Computed values

scheelite-type lutetium phosphate(001), 8.2 Å thick film / r2SCAN+rVV10 / electron affinity (EA) 2.00 eV
AuRbI4O12 in P1 / DFT (LDA) / calculated largest E_g near the Fermi energy 2.280 eV / calculated occupied-unoccupied gap 2.280 eV [observed: AuRbI4O12 (C2): band gap 2.5 eV]
B2PAs in Cm, biaxial ε_∥ = +1.2% in (10-10) ∥ {211}_cubic / DSH / calculated largest E_g near the Fermi energy 1.583 eV / calculated occupied-unoccupied gap 1.583 eV
SnY3Te2 in C2/c, substitutional selenium impurity at the tellurium site (Se_Te) (site 2 of 2), 1 out of 12 / optB88-vdW (remark: doubtful: it includes the strain energy of another functional's geometry) / substitution energy E_sub -0.60 eV
Y2CS(11-20) in P6_3/mmc, 5.5 Å thick film / hybrid DFT (HSE06) / surface energy σ 1.72 J/m^2
La2Au in Pnma, (001) surface, 18.8 Å film / DFT (r2SCAN) / density of states within about 0.2 eV of the Fermi energy 1.004 states/eV per atom
MnTlSbI6(11-20) in P312, 11.3 Å thick film / DFT (r2SCAN) / ionization potential 6.13 eV
VHf3O8 in C2/m, neutral vacant oxygen site (Va_O) (site 3 of 3), 36-atom supercell / PBE0 / calculated occupied-unoccupied gap 2.584 eV / total spin magnetic moment of the cell 5 μB / maximum local spin moment 1.622 μB
trirutile-type MgBi2O6, Ir substituting for Bi, 1 in 8 / hybrid DFT (HSE06) / calculated largest E_g near the Fermi energy 0.856 eV / calculated occupied-unoccupied gap 0.856 eV / total spin magnetic moment of the cell 2 μB / maximum local spin moment 1.006 μB [observed: undoped MgBi2O6 (trirutile, P42/mnm): band gap 1.61 eV]
ordered InP0.25As0.75 in Pmn2_1, neutral vacant arsenic site (Va_As) (site 1 of 3), supercell size: 32 atoms, reference: pure elements / DFT (r2SCAN) (remark: doubtful) / E_form 2.68 eV
AlNb2Zr in P4/mmm, neutral niobium interstitial (Nb_i), supercell size: 32 atoms, reference: pure elements / r2SCAN+SOC (remark: doubtful: it includes the strain energy of another functional's geometry) / E_form 2.03 eV
Bi4As2S3 in P-3m1, Br substituting for S (3-fold site), 1 in 12 / DFT (LDA) (remark: doubtful: it includes the strain energy of another functional's geometry) / substitution energy E_sub -0.37 eV
Al4Nb2La in I4/mmm / hybrid DFT (HSE06) / density of states within about 0.4 eV of the Fermi energy 0.561 states/eV per atom
ordered Sn0.5Ge0.5Te(010) in Cm, 8.6 Å thick film / HISS / electron affinity (EA) 3.93 eV
TlKO(010) in C2/m, 5.4 Å thick film / hybrid DFT (HSE06) / surface energy σ 0.31 J/m^2
Mg5LaY2 in I4/mmm, (100) surface, 7.9 Å film / PET-OMAD-S (machine-learned potential) / surface energy σ 0.79 J/m^2
ordered Ba0.75Ca0.25(11-20) in P-6m2, 4.2 Å thick film / DFT (r2SCAN) (remark: doubtful: a label or description may not fit the structure that was computed) / vacuum work function 2.31 eV
Ta2Mo in P-3m1 / EAM (force field) / wavenumber of the lowest-lying optical phonon at the Brillouin zone centre (negative if imaginary) 98.31 cm-1
half-Heusler CoNbGe(110), 18.0 Å thick film / HISS / electron affinity (EA) 3.97 eV
PbSnLi4I8 in P-1 / hybrid DFT (HSE06) / calculated VBM–CBM gap 2.71 eV
K3NO3 in I4cm, substitutional chlorine impurity at the oxygen site (Cl_O) (6-fold site), 1 out of 12 / AM05 / total spin magnetic moment of the cell 0.998 μB / maximum local spin moment 0.201 μB
Ti2PBi(11-20) in P6_3/mmc, 3.6 Å thick film / r2SCAN+SOC / calculated VBM–CBM gap 0.00 eV
ScYLa2 in Cm / DFT (PBEsol) / a-axis length 6.096 Å / b-axis lattice constant 3.520 Å / c-axis length 11.52 Å
Ba6Ni5O15 in R32 / SOGGA / maximum local spin moment 1.486 μB